Computed values

| Crystal | Space group | Method | Result | experiment |
|---|---|---|---|---|
| tetragonal magnesium aluminum selenide (MgAl2Se4) | No. 97 | r²SCAN | formation energy from the elements -1.0 eV atom⁻¹ | - |
| rhombohedral sodium lutetium sulfide (NaLuS2) | No. 166 | r²SCAN | cell parameter a 3.885 Å; unit-cell parameter c 19.82 Å; density 5.038 g cm⁻³; ⟨d_NN⟩ 2.739 Å; d_min(S–first shell) 2.689 Å; longest S–neighbour distance in the first coordination sphere 2.889 Å | a = 3.891 Å (X-ray diffraction) |